Computed values

According to PBE, rock-salt CdS [Fm-3m, No. 225] (at 3 GPa) (remark: without LO-TO splitting) has a top zone-centre optical mode of 145 cm^-1. Experiment gives CdS (F-43m) a highest zone-centre phonon of 246 cm⁻¹ (film, 4.1 nm, 100 K, in situ resonant Raman).
According to MACE-MPA-0 (machine-learned potential), Zr4Co7Ge6 [Im-3m, No. 229] (-3% uniaxial strain along [001]) has a mean atomic volume of 14 Å³/atom.
At the PET-OMat-S (machine-learned potential) level, SnSiGe2 [C2/m] (-2% biaxial strain in the (001) plane) shows an energy relative to the unstrained structure of 7.233 meV/atom and a mean in-plane stress σ∥ (positive = tensile) of -2.300 GPa.
According to PBE, Zr3Mn3Bi2 [R32, No. 155] (on the lattice of Zr3Mo3Bi2) has a mean density of states in a window of roughly ±0.2 eV centred on EF of 1.132 states/eV per atom, a spin polarisation of the electronic states near the Fermi level of -18.93 % and a maximum local spin moment of 2.845 Bohr magnetons.
According to B3LYP, BiSb3Se3Te3 [R3m, No. 160] (-1.6% uniaxial strain along [100]) has a theoretical Eg (direct) of 0.949 eV.
At the PBE+U level, MgGd4Ru [F-43m, No. 216] shows a maximum local spin moment of 7.090 Bohr magnetons.
According to B3LYP, 2H-SnS2 [P-3m1] (-0.8% biaxial strain in the (0001) plane) has a theoretical Eg (direct) of 3.144 eV. In experiments on unstrained SnS2 (CdI2 type, P-3m1), the smallest direct gap is 2.88 eV (single crystal, forbidden direct transitions, optical absorption).
At the LDA level, ilmenite TiFeO3 (-1.2% biaxial strain in the (0001) plane) shows a magnetic moment of 0.8 μB per atom.
According to PBEsol, SrHfO3 [Imma, No. 74] (+1% uniaxial strain along [100], other dimensions held) has an energy relative to the unstrained structure of 1.071 meV/atom and a uniaxial stress σ (positive in tension) of 2.893 GPa.
According to r2SCAN, Heusler Ni2CuSn has a DOS at the Fermi level of 0.517 states/eV per atom and an average electron speed at the Fermi level of 6.558 10⁵ m/s.
At the PET-OMat-S+D3(BJ) (machine-learned potential) level, ordered HgTe0.75Se0.25 [P-43m, No. 215] shows a mean atomic volume of 34 Å³/atom.
According to PBE, BaSrHfSnO6 [I-4] has a ΔEf of -2.8 eV/atom.
At the PBE+D4 level, KMgLuH6 [P3m1, No. 156] (remark: doubtful: it includes the strain energy of another functional's geometry) shows a ΔEf of -0.2 eV/atom.
At the rSCAN level, SrCu2Ge2 [I4/mmm, No. 139] (remark: doubtful: it includes the strain energy of another functional's geometry) shows a ΔEf of -0.4 eV/atom.
According to HSE06, V2Te3 [R-3, No. 148] (+2% biaxial strain in the (0001) plane) has a maximum local spin moment of 2.467 Bohr magnetons.
At the r2SCAN+rVV10 level, Sr2GeReO6 [P-3m1, No. 164] (remark: not the ground state; doubtful: it includes the strain energy of another functional's geometry) shows a ΔEf of -2.2 eV/atom.
At the optB86b-vdW level, YScIn2N4 [Pmm2] (+0.8% uniaxial strain along [100]) shows an energy relative to the unstrained structure of 0.718 meV/atom and a uniaxial stress σ (positive in tension) of 2.389 GPa.
According to PET-OMAD-S (machine-learned potential), Ti2Nb2CN3 [Pmmm, No. 47] (+2% biaxial strain in the (100) plane) has a mean atomic volume of 10 Å³/atom.
According to WC, rutile WO2 has a mean atomic volume of 11 Å³/atom. As measured, WO2 (P21/c) has a volume of 11.09 Å³/atom (diffraction).
According to PBE, TiVCN [R3m, No. 160] (on the lattice of TiNbCN) has a mean density of states in a window of roughly ±0.2 eV centred on EF of 0.498 states/eV per atom and an average electron speed at the Fermi level of 3.699 10⁵ m/s.
According to EAM (force field), Mg2Pb [Fm-3m, No. 225] (-0.75% biaxial strain in the (001) plane) has a lowest optical phonon frequency at Γ (imaginary shown as negative) of 153.4 cm^-1.
According to vdW-DF-cx, Y4AsPSe3 [P-6m2, No. 187] (remark: doubtful: it includes the strain energy of another functional's geometry) has a ΔEf of -1.4 eV/atom.
At the r2SCAN level, FeB-type ZrSi (+3% biaxial strain in the (001) plane) shows a mean atomic volume of 18 Å³/atom. Experimentally, unstrained ZrSi (Pnma) has a volume of 17.41 Å³/atom (diffraction).
According to r2SCAN, Sn2SeTe [P4/mmm] (+1.5% biaxial strain in the (100) plane) has a lattice parameter c of 6.310 Å, a ρ of 6.049 g/cm^3, a nearest-neighbor distance averaged over all atoms of 3.108 Å, a minimum first-shell distance around Sn of 3.108 Å, a longest center-to-vertex distance in the Sn coordination polyhedron of 3.155 Å and an εzz (z normal to the (100) plane) of -1.042 %.